Calculated properties

Mo2S3Te in P-6m2, -1% biaxial strain in the (0001) plane / MACE-MPA-0+D3(BJ) (machine-learned potential) / energy relative to the unstrained cell 3.273 meV/atom / mean in-plane stress, positive in tension -2.844 GPa
KZn4As3 in P4/mmm / r²SCAN / volume 21.7 Å³ per atom
WSeTe in P63mc, No. 186, -0.75% biaxial strain in the (0001) plane / PBE+D3(BJ) / volume 21.7 Å³ per atom
Sr2ZrHfO6 in Amm2, No. 38 / HSE06@PBE / calculated smallest direct gap 5.782 eV
SnGeBi4Te8, sheet / LDA (remark: doubtful: the k-points may have missed a band edge, or a crossing of bands) / ionization energy 5.32 eV
alpha-Ga2O3 in R-3c / MS2 / volume 9.6 Å³ per atom; vs measured: Ga2O3 (C2/m): volume = 10.44 Å³/atom (273 K, diffraction)
MnNbSe4 in P-6m2, No. 187 / rev-vdW-DF2 / density 6.312 g/cm³ / mean distance to the nearest neighbour 2.534 Å / lattice constant a 3.424 Å / lattice constant c 12.01 Å / mean distance from the Mn site to its 6 nearest neighbours 2.469 Å
inverse perovskite strontium lithium hydride / LAK / formation energy -0.61 eV per atom
NiAgCu4Al2 in R3m, No. 160, +1.6% uniaxial strain along [11-20] / PET-OMat-S (machine-learned potential) / volume 13.0 Å³ per atom
SiC in P63mc, +0.8% biaxial strain in the (0001) plane / GFN1-xTB (tight binding) / calculated band gap 2.30 eV; vs measured: unstrained SiC (4H, P63mc): band gap = 3.27 eV
CoCuAl5 in Cm, No. 8, +1.2% uniaxial strain along [010] / LDA / volume 13.8 Å³ per atom
ScGe2SbTe5 in P3m1, No. 156, +1% biaxial strain in the (10-10) plane / rev-vdW-DF2 / volume 29.5 Å³ per atom
RbKMg2F6 in P4/mmm, No. 123 / PBEsol / formation energy -3.31 eV per atom
zinc blende ZnSe, -1.2% uniaxial strain along [110] / Stillinger-Weber (force field) / energy relative to the unstrained cell 0.729 meV/atom / uniaxial stress, positive in tension -0.811 GPa
In3P2Sb in Imm2 / BLYP / shear modulus (Hill average) 24.64 GPa / Young's modulus (Hill average) 61.46 GPa / Poisson's ratio (Hill average) 0.247 / Vickers hardness (empirical estimate) 3.721 GPa / longitudinal speed of sound in a polycrystal 3.985 km/s / transverse speed of sound in a polycrystal 2.309 km/s
Ta2Nb2ZrWN6 in P-6, No. 174 / PET-OMat-S (machine-learned potential) / formation energy -1.06 eV per atom
PbSn2Se3 in P-3m1, No. 164 / PBEsol (remark: without LO-TO splitting) / highest zone-center phonon 158 cm⁻¹
Si2O3H2 in R-3, No. 148, +1.2% uniaxial strain along [0001] / HSE06@PBE / calculated band gap 8.15 eV
Ga6P3AsSb2 in Pm, No. 6 / SevenNet-0 (machine-learned potential) / volume 23.8 Å³ per atom
MnFe2Pt4Ni5 in Pmm2, -1% biaxial strain in the (100) plane / LDA / longest distance from Fe to its first shell of neighbours 2.661 Å / strain normal to the (100) plane 1.219 %
K2S (potassium sulfide) in Pnma, No. 62 / PBEsol / density 2.041 g/cm³ / mean distance to the nearest neighbour 3.119 Å / lattice constant a 7.889 Å / lattice constant b 4.823 Å / lattice constant c 9.429 Å / mean distance from the K site to its first shell of neighbours 3.167 Å; vs measured: K2S (C1 (antifluorite), Fm-3m): density = 1.805 g/cm³
FeGa2S4 (iron thiogallate) in P-42m, No. 111 / PET-OMat-S (machine-learned potential) (remark: not the ground state) / shear modulus (Hill average) 26.29 GPa / Young's modulus (Hill average) 66.78 GPa / elastic constant C11 73.20 GPa / elastic constant C12 44.43 GPa / elastic constant C13 34.65 GPa / elastic constant C33 64.71 GPa
ScGaO3 in R32, No. 155, at 16 GPa / PBEsol+D3(BJ) / calculated smallest direct gap 4.380 eV
Ca4PNbS8 in C2/m, No. 12 / PBE / lattice constant a 15.03 Å / lattice constant b 4.750 Å / lattice constant c 9.400 Å / density 2.807 g/cm³ / mean distance to the nearest neighbour 2.527 Å / β of the conventional cell 107.6 °